Simulation summary

We ran HSE06 on Li3Cd2InS4 in P-3m1, no. 164 and found that its atomic volume is 21.1 Å^3/atom.

When RbCd(NO2)3 in R3, no. 146 is calculated with G₀W₀@r2SCAN, the min. Eg^dir (G0W0, r2SCAN start) is 5.74 eV and the r2SCAN-based G0W0 direct–fundamental gap difference is 0.00 eV.

We ran r²SCAN on Tb2Mg3Si3O12 in Iba2, no. 45 and found that its atomic volume is 10.7 Å^3/atom.

When Li2BaMg2Ge2 in R-3m is calculated with r2SCAN+rVV10, the calculated bandgap is 0.00 eV.

We ran r2SCAN, of the electrons alone, at long wavelengths on Tl2ThSnTe4 in C2/m, no. 12 and found that its refractive index anisotropy (Δn) is 0.175 and its refraction index is 3.468.

We ran PBEsol on Ca2MgPd2 in Immm, no. 71 and found that its electrical resistivity due to phonon scattering at room temperature along the least resistive direction is 5.79 μΩ·cm, its ratio of the resistivity along the least conductive direction to that along the most conductive is 1.45, its phonon contribution to the electrical resistivity at 77 K (Ziman formula) is 1.19 μΩ·cm, its phonon-limited temperature coefficient of resistivity α (300 K) is 0.36 % per K, its electron momentum relaxation time at room temperature (Drude model) is 28.8 fs and its plasma frequency (PBEsol) is 4.99 eV.

We ran PBEsol, quasi-harmonic to first order on KPd2Si2 in I4/mmm, no. 139 and found that its orientationally averaged linear TEC α at room temperature (GGA-PBEsol) is 18.9 10⁻⁶/K, its PBEsol Grüneisen parameter γ at room temperature is 1.80 and its PBEsol temperature derivative of pressure at constant volume at room temperature is 3.80 MPa/K.

We ran r2SCAN, of the electrons alone on Sr(ClO2)2 in Ccce and found that its refractive index anisotropy (Δn) is 0.086 and its refraction index is 1.708.

When InS in C2/m, no. 12 is calculated with rev-vdW-DF2, the atomic volume is 23.6 Å^3/atom. Experiment gives InS (Pnnm) a volume of 23.29 Å³/atom (diffraction).

We ran PBEsol, quasi-harmonic to first order on Ti2BC in Cmcm, no. 63 and found that its orientationally averaged linear TEC α at room temperature (GGA-PBEsol) is 5.7 10⁻⁶/K, its linear thermal expansivity α averaged from 300 K to 1000 K using the PBEsol functional is 7.3 10⁻⁶/K and its PBEsol Grüneisen parameter γ at room temperature is 1.34.

We ran r²SCAN on K2NaCl3 in Cmmm, no. 65 (remark: without LO-TO splitting) and found that its highest-frequency Γ mode without LO–TO splitting is 189 1/cm.

When K2Ta2O5 in P42/mmc, no. 131 is calculated with r²SCAN, the density is 6.81 g/cm^3, the E_compound − E_competing phases is 131 meV per atom, the cohesive energy per atom is 6.12 eV per atom and the DOS at the Fermi level is 0.25 per eV per atom.